Simulation summary

[HSE06+D3] CuInSi₂P₄ (I4̄2m): volume = 18.9 Å³ per atom
[r2SCAN] LiSrVO4 (I-4): volume = 13.7 Å³ per atom
[r²SCAN+rVV10] BaNb2O6 (Pbam): volume = 13.7 Å³ per atom; vs experiment: BaNb2O6 (P21/c): volume = 13.86 Å³/atom (diffraction)
[r²SCAN+U+rVV10] MnV₅Cl₁₂ (P3̄m1): volume = 21.7 Å³ per atom
[HSE06] Cd₂InAsS₂ (Imm2): volume = 26.6 Å³ per atom
[r²SCAN+rVV10] Zn₃CoTe₄ (P4̄3m): volume = 27.6 Å³ per atom
[r²SCAN+D4] NbZnSi (Cmcm): volume = 15.3 Å³ per atom
[HSE06] delafossite copper scandium oxide (R3̄m): volume = 12.8 Å³ per atom; vs experiment: volume = 12.75 Å³/atom (diffraction)
[r2SCAN] Ac₃ThBi₄ (C2/m): volume = 39.0 Å³ per atom
[r²SCANh] CdGe7P2 (I-4m2): volume = 22.6 Å³ per atom
[r²SCAN+rVV10] ThCu₅Sn (Pnma): volume = 15.6 Å³ per atom
[r2SCAN] ScRh2Al (Fm-3m): volume = 14.8 Å³ per atom